DFT results

- ScAlAs2 (scandium aluminum arsenide) in No. 156: DFT (LDA) G_VRH 14.15 GPa, VRH Young's modulus 39.61 GPa, single-crystal elastic constant C11 90.53 GPa, single-crystal elastic constant C12 48.51 GPa, single-crystal elastic constant C13 54.86 GPa
- Ba2Mg4Bi3As (barium magnesium bismuth arsenide) in No. 8: DFT-PBEsol G_VRH 24.59 GPa, VRH Young's modulus 60.67 GPa, highest zone-center phonon frequency of the computed cell 259.3 cm^-1, energy of mixing ΔE_mix (reference states: BaMg2Bi2 and BaMg2As2, both in space group P-3m1) 20.09 meV/atom, Poisson's ratio (Voigt–Reuss–Hill average) 0.234, vL (polycrystal) 3.537 km s⁻¹
- ordered Si0.5Sn0.5 in No. 44: DFT-PBEsol G_VRH 27.58 GPa, VRH Young's modulus 71.12 GPa, Poisson's ratio (Voigt–Reuss–Hill average) 0.289, empirically estimated Vickers hardness 4.164 GPa, vL (polycrystal) 4.651 km s⁻¹, vt (polycrystal) 2.532 km s⁻¹
- hexagonal K3Sb: DFT-PBEsol G_VRH 6.81 GPa, VRH Young's modulus 17.40 GPa, single-crystal elastic constant C11 24.78 GPa, single-crystal elastic constant C12 11.49 GPa, single-crystal elastic constant C13 3.89 GPa
- FeSeS in No. 31: DFT-PBEsol G_VRH 117.0 GPa, VRH Young's modulus 280.1 GPa, highest zone-center phonon frequency of the computed cell 411.6 cm^-1, energy of mixing ΔE_mix (reference states: FeS2 and FeSe2, both in space group Pnnm) 20.84 meV/atom, Poisson's ratio (Voigt–Reuss–Hill average) 0.197, vL (polycrystal) 6.964 km s⁻¹
- alpha-GeTe, P = 2 GPa: DFT-PBEsol G_VRH 40.49 GPa, VRH Young's modulus 97.73 GPa, single-crystal elastic constant C11 122.6 GPa, single-crystal elastic constant C12 22.70 GPa, single-crystal elastic constant C13 35.67 GPa [measured: GeTe (R3m) at ambient pressure: shear modulus 20 GPa (resonant ultrasound spectroscopy at room temperature), Young's modulus 50.9 GPa (resonant ultrasound spectroscopy at room temperature)]
- YScTa2O8 in P2: DFT-PBEsol G_VRH 49.90 GPa, VRH Young's modulus 133.1 GPa, highest zone-center phonon frequency of the computed cell 810.4 cm^-1, energy of mixing ΔE_mix (reference states: YTaO4 and ScTaO4, both in space group P2/c) 21.50 meV/atom, Poisson's ratio (Voigt–Reuss–Hill average) 0.334, vL (polycrystal) 5.287 km s⁻¹
- BaMgS2 (barium magnesium sulfide) in No. 123: DFT-PBEsol G_VRH 30.27 GPa, VRH Young's modulus 76.52 GPa, highest zone-center phonon frequency of the computed cell 287.6 cm^-1, Poisson's ratio (Voigt–Reuss–Hill average) 0.264, vL (polycrystal) 5.119 km s⁻¹, vt (polycrystal) 2.898 km s⁻¹
- rock-salt CaS in Fm-3m, +0.8% biaxial strain in the (001) plane: DFT-PBEsol G_VRH 40.88 GPa, VRH Young's modulus 99.43 GPa, energy relative to the unstrained structure 1.312 meV/atom, average in-plane stress (tensile positive) 1.171 GPa, Poisson's ratio (Voigt–Reuss–Hill average) 0.216
- L10 AuPd in No. 123: DFT (LDA) G_VRH 54.34 GPa, VRH Young's modulus 150.2 GPa, highest zone-center phonon frequency of the computed cell 201.4 cm^-1, alloy formation energy referenced to the Fm-3m phases of palladium and gold -77.33 meV/atom, Poisson's ratio (Voigt–Reuss–Hill average) 0.382, vL (polycrystal) 4.163 km s⁻¹
- NaCl-type BaS: DFT-PBEsol G_VRH 26.42 GPa, VRH Young's modulus 66.56 GPa, single-crystal elastic constant C11 104.9 GPa, single-crystal elastic constant C12 16.88 GPa, single-crystal elastic constant C44 18.53 GPa
- tetragonal MgF2, P = 3 GPa: DFT-PBEsol G_VRH 52.37 GPa, VRH Young's modulus 136.4 GPa, single-crystal elastic constant C11 148.9 GPa, single-crystal elastic constant C12 110.2 GPa, single-crystal elastic constant C13 75.48 GPa [measured: MgF2 (P42/mnm) at ambient pressure: Young's modulus 140 GPa (single crystal), C11 140 GPa (single crystal, at 273 or 293 K), C12 90 GPa (298 K, ultrasonic pulse superposition), C13 62 GPa (single crystal); MgF2 (tetragonal, P42/mnm) at ambient pressure: shear modulus 54.66 GPa]
- stishovite (SiO2), +1% uniaxial deformation along [100]: DFT-PBEsol G_VRH 211.5 GPa, VRH Young's modulus 509.3 GPa, energy relative to the unstrained structure 0.719 meV/atom, axial stress under uniaxial loading (tensile positive) 3.142 GPa, Poisson's ratio (Voigt–Reuss–Hill average) 0.204 [measured: unstrained SiO2 (P42/mnm): Poisson's ratio 0.204 (ultrasonic sound velocities); unstrained SiO2 (stishovite, P42/mnm): shear modulus 220 GPa (298 K, Voigt-Reuss-Hill average), Young's modulus 536.2 GPa]
- Sn3STe2 in No. 164: DFT-PBEsol G_VRH 30.18 GPa, VRH Young's modulus 75.64 GPa, single-crystal elastic constant C11 90.40 GPa, single-crystal elastic constant C12 26.62 GPa, single-crystal elastic constant C13 39.09 GPa, single-crystal elastic constant C33 69.94 GPa
- Ca3CdHg2 intermetallic in No. 164: PET-OMAD-S (machine-learned potential) G_VRH 20.84 GPa, VRH Young's modulus 52.87 GPa, highest zone-center phonon frequency of the computed cell 172.3 cm^-1, energy of mixing ΔE_mix (reference states: CaHg and CaCd, both in space group Pm-3m) 0.180 meV/atom, Poisson's ratio (Voigt–Reuss–Hill average) 0.268, vL (polycrystal) 3.124 km s⁻¹
- cristobalite-type BPO4: r²SCAN+rVV10 G_VRH 66.30 GPa, VRH Young's modulus 149.3 GPa, single-crystal elastic constant C11 159.9 GPa, single-crystal elastic constant C12 -37.12 GPa, single-crystal elastic constant C13 55.05 GPa
- CdBeSSe in No. 156: PET-OMat-S (machine-learned potential) G_VRH 22.90 GPa, VRH Young's modulus 60.58 GPa, single-crystal elastic constant C11 74.34 GPa, single-crystal elastic constant C12 41.95 GPa, single-crystal elastic constant C13 37.83 GPa, single-crystal elastic constant C33 146.2 GPa
- MoWCSi in No. 156: PET-MAD-S 1.6 (machine-learned potential) G_VRH 138.1 GPa, VRH Young's modulus 352.0 GPa, single-crystal elastic constant C11 408.5 GPa, single-crystal elastic constant C12 134.0 GPa, single-crystal elastic constant C13 215.9 GPa, single-crystal elastic constant C33 401.2 GPa
- TaZrCN in No. 123: PET-OMAD-S (machine-learned potential) G_VRH 140.4 GPa, VRH Young's modulus 358.9 GPa, single-crystal elastic constant C11 466.7 GPa, single-crystal elastic constant C12 251.8 GPa, single-crystal elastic constant C13 109.7 GPa, single-crystal elastic constant C33 554.3 GPa
- zinc-blende BN, -2% uniaxial deformation along [110]: DFT-PBEsol G_VRH 398.6 GPa, VRH Young's modulus 902.1 GPa, energy relative to the unstrained structure 6.976 meV/atom, axial stress under uniaxial loading (tensile positive) -19.19 GPa, Poisson's ratio (Voigt–Reuss–Hill average) 0.132 [measured: unstrained BN (cubic, F-43m): shear modulus 409 GPa, Young's modulus 846 GPa (298 K), Poisson's ratio 0.12 (polycrystal, 298 K)]
- Na2O in Fm-3m: DFT-PBEsol G_VRH 32.10 GPa, VRH Young's modulus 78.92 GPa, single-crystal elastic constant C11 107.8 GPa, single-crystal elastic constant C12 18.94 GPa, single-crystal elastic constant C44 25.76 GPa
- rock-salt CaSe in Fm-3m, +2% uniaxial strain along [001]: DFT-PBEsol G_VRH 33.86 GPa, VRH Young's modulus 82.63 GPa, energy relative to the unstrained structure 3.040 meV/atom, axial stress under uniaxial loading (tensile positive) 2.035 GPa, Poisson's ratio (Voigt–Reuss–Hill average) 0.220
- SrGaGeH in P3m1: DFT-PBEsol G_VRH 42.52 GPa, VRH Young's modulus 100.3 GPa, single-crystal elastic constant C11 141.8 GPa, single-crystal elastic constant C12 33.31 GPa, single-crystal elastic constant C13 22.41 GPa
- AgCu2Sb in P-6m2: PET-OMat-S (machine-learned potential) G_VRH 10.33 GPa, VRH Young's modulus 29.79 GPa, single-crystal elastic constant C11 97.06 GPa, single-crystal elastic constant C12 94.00 GPa, single-crystal elastic constant C13 66.87 GPa, single-crystal elastic constant C33 128.5 GPa